[PBEsol] Al4GaPAs4 [R3m]: density = 3.785 g/cc, mean nearest-neighbour distance = 2.425 angstrom, lattice constant a = 3.980 angstrom, c = 48.76 angstrom, mean bond length between the Al site and its 4 nearest neighbours = 2.441 angstrom
[r²SCAN] HfCo2Ag [P4/mmm]: density = 11.87 g/cc, mean nearest-neighbour distance = 2.668 angstrom, lattice constant a = 4.004 angstrom, c = 3.526 angstrom, mean bond length between the Ag site and its 12 nearest neighbours = 2.722 angstrom
[r²SCAN] TaTiGeSi3 [C2]: density = 7.300 g/cc, mean nearest-neighbour distance = 2.553 angstrom, lattice constant a = 4.841 angstrom, b-axis length = 8.397 angstrom, c = 4.942 angstrom, lattice angle β of the conventional cell = 119.1 deg
[PBEsol] AlO [Imm2]: density = 2.441 g/cc, mean nearest-neighbour distance = 1.811 angstrom, lattice constant a = 2.948 angstrom, b-axis length = 8.281 angstrom, c = 4.789 angstrom, mean bond length between the Al site and its 3 nearest neighbours = 1.815 angstrom
[r²SCAN] AgAl4 [I4/m]: density = 4.390 g/cc, mean nearest-neighbour distance = 2.810 angstrom, lattice constant a = 6.348 angstrom, c = 4.051 angstrom, mean bond length between the Ag site and its 12 nearest neighbours = 2.850 angstrom
[r²SCAN] V3In [Pm-3n]: density = 7.367 g/cc, mean nearest-neighbour distance = 2.544 angstrom, lattice constant a = 4.941 angstrom, mean bond length between the In site and its 12 nearest neighbours = 2.762 angstrom
[HSE06] Tl2SeSO5 [P1]: density = 5.333 g/cc, mean nearest-neighbour distance = 1.833 angstrom, lattice constant a = 4.810 angstrom, b-axis length = 5.750 angstrom, c = 7.618 angstrom, average distance from the Tl site to its first coordination shell = 3.075 angstrom
[r²SCAN+D3(BJ)] Al2B [P-3m1]: density = 2.580 g/cc, mean nearest-neighbour distance = 2.169 angstrom, lattice constant a = 3.352 angstrom, c = 4.283 angstrom, mean bond length between the B site and its 6 nearest neighbours = 2.169 angstrom
[r²SCAN] Al2Te2S [P1]: density = 3.969 g/cc, mean nearest-neighbour distance = 2.438 angstrom, lattice constant a = 6.865 angstrom, b-axis length = 7.026 angstrom, c = 7.064 angstrom, mean nearest-neighbour (NN) distance of tellurium for a coordination number of 2 = 2.594 angstrom
[HSE06+D3] Sb4Se4Br3Cl [P3m1]: density = 4.987 g/cc, mean nearest-neighbour distance = 2.820 angstrom, lattice constant a = 8.011 angstrom, c = 6.459 angstrom, mean nearest-neighbour (NN) distance of chlorine for a coordination number of 3 = 2.855 angstrom, mean nearest-neighbour (NN) distance of bromine for a coordination number of 3 = 2.989 angstrom
[r²SCAN] Zr2Co [I4/mcm]: density = 7.267 g/cc, mean nearest-neighbour distance = 2.708 angstrom, lattice constant a = 6.296 angstrom, c = 5.566 angstrom, mean bond length between the Co site and its 10 nearest neighbours = 2.723 angstrom [experimental value: a = 6.364, c = 5.518 Å (diffraction)]
[r²SCAN] CsMgSb [P4/nmm]: density = 4.203 g/cc, mean nearest-neighbour distance = 3.243 angstrom, lattice constant a = 4.945 angstrom, c = 9.014 angstrom, mean bond length between the Cs site and its 13 nearest neighbours = 4.097 angstrom
[PBEsol] Ca2Ag6AlGa3 [P-6m2]: density = 6.912 g/cc, mean nearest-neighbour distance = 2.761 angstrom, lattice constant a = 5.610 angstrom, c = 8.491 angstrom, mean bond length between the Ca site and its 18 nearest neighbours = 3.425 angstrom
[r²SCAN] LaSc2NSe2 [P-3m1]: density = 5.817 g/cc, mean nearest-neighbour distance = 2.596 angstrom, lattice constant a = 3.591 angstrom, c = 10.24 angstrom, mean bond length between the Se site and its 3 nearest neighbours = 2.690 angstrom
[r²SCAN] CuPtAl2 [Pmmm]: density = 9.464 g/cc, mean nearest-neighbour distance = 2.604 angstrom, lattice constant a = 3.019 angstrom, b-axis length = 3.133 angstrom, c = 5.798 angstrom, mean bond length between the Cu site and its 12 nearest neighbours = 2.715 angstrom
[r²SCAN] Cu3Au-type Cu3Pt: density = 12.80 g/cc, mean nearest-neighbour distance = 2.605 angstrom, lattice constant a = 3.685 angstrom, mean bond length between the Pt site and its 12 nearest neighbours = 2.605 angstrom [experimental value: a = 3.717 Å (cubic)]